Within GGA-PBEsol, C2SiN4 [Imma] is found to have a volume per atom of 7 Å3/atom.
In experiments on unstrained Ge2N2O (Cmc21), the volume is 13.68 Å³/atom (diffraction). Within GGA-PBEsol, Ge2N2O [Cc] (+1% uniaxial strain along [010]) is found to have a volume per atom of 14 Å3/atom.
Experiment gives RbF (Fm-3m) a volume of 22.43 Å³/atom (diffraction). Within PBE+D3(BJ), RbF (rubidium fluoride) [F-43m] is found to have a volume per atom of 31 Å3/atom.
Mg2SnSiO6 [R3] was studied in PBEsol+D3(BJ), where its volume per atom equals 10 Å3/atom.